Simulation summary

Compound & Symmetry & System & Theory & Volume per atom [A^3/atom] & lab value \\
\hline
Nb$_4$W & I4/m & biaxially strained by +0.75% in the (001) plane & DFT (r2SCAN) & 17.6 & - \\
Na2Al2Po3Te & Fmm2 & - & DFT (PBEsol) & 29.7 & - \\
TaV$_2$N$_3$ & R32 & - & PET-OMat-S (machine-learned potential) & 9.4 & - \\
In$_2$SnS & I-42d & - & PET-OMAD-S (machine-learned potential) & 30.5 & - \\
Al$_6$P$_3$AsSb$_2$ & P3m1 & under uniaxial strain of +1% in the [0001] direction & DFT (r2SCAN) & 23.8 & - \\
Ta3WMo2 & P4/mmm & - & vdW-DF3-opt1 & 16.4 & - \\
ordered Na$_{0.5}$Li$_{0.5}$GaTe$_2$ & I-4 & - & PET-OMAD-S+D3(BJ) (machine-learned potential) & 30.0 & - \\
zinc blende boron phosphide & - & under uniaxial strain of +1% in the [110] direction & GFN1-xTB (tight binding) & 12.0 & unstrained BP (F-43m): volume 11.68 Å³/atom (diffraction) \\
YAuS$_2$ & R-3m & - & DFT (LDA) & 24.8 & - \\
dhcp palladium & - & - & PET-OMAD-S (machine-learned potential) & 14.6 & Pd (Fm-3m): volume 14.71 Å³/atom (diffraction) \\
Cu2CdSnSeTe3 & Cm & -1.5% uniaxial strain along [010] & DFT (PBEsol) & 27.8 & - \\
HfNi$_2$P$_2$ & P-3m1 & - & MACE-MPA-0 (machine-learned potential) & 14.4 & - \\
Nb$_3$Hg & Pm-3n & - & DFT (r2SCAN) & 18.4 & - \\
WAlS4 & Cmmm & - & optB88-vdW & 19.2 & - \\
CuAgHgSnSe$_2$Te$_2$ & C2 & biaxially strained by +1.6% in the (010) plane & DFT (PBEsol) & 28.6 & - \\
Au$_3$AsSe$_4$ & I-42m & - & DFT (r2SCAN) & 25.6 & - \\
lead zirconate & P2$_1$/m & P = 4 GPa & DFT (PBEsol) & 13.2 & PbZrO3 (Pbam) at ambient pressure: volume 14.25 Å³/atom (300 K, diffraction) \\
ordered Mo$_{0.5}$W$_{0.5}$O$_3$ & P-1 & - & DFT (PBEsol) & 13.5 & - \\
V2AlC & R3m & - & DFT (r2SCAN) & 11.8 & - \\
Rh$_3$Ag$_2$Sb & P-3m1 & biaxially strained by +2.4% in the (0001) plane & DFT (r2SCAN) & 16.3 & - \\
TaAgCo$_2$ & P4/mmm & - & DFT (PBEsol) & 13.5 & - \\
magnesium sulfide & P6$_3$mc & - & OFR2 & 22.2 & MgS (Fm-3m): volume 17.61 Å³/atom (diffraction) \\
NaCeSe2 & R-3m & - & DFT (PBEsol) & 26.6 & - \\
ordered Cd$_{0.25}$Hg$_{0.75}$Se & R3m & P = 0.5 GPa & Stillinger-Weber (force field) & 27.8 & - \\
MgZn$_5$S$_2$Se$_2$Te$_2$ & P1 & - & DFT (r2SCAN) & 24.0 & - \\
ScPd$_5$S & P4/mmm & - & DFT (PBEsol) & 15.2 & - \\
ScRhAu2 & P4/mmm & - & BEEF-vdW & 17.3 & - \\
CsK$_3$AuCl$_3$ & Pm-3m & - & SCAN+rVV10 & 35.1 & - \\
Pb3MgSe2Te2 & R3m & -1% biaxial strain in the (10-10) plane & hybrid DFT (HSE06) & 29.4 & - \\
BaGeSi & P-6m2 & - & SCAN & 26.8 & - \\
CaH$_4$O$_2$BrCl & Imm2 & - & DFT (PBEsol) & 17.5 & - \\
gold difluoride & Cmce & - & r²SCAN+D4 & 15.1 & - \\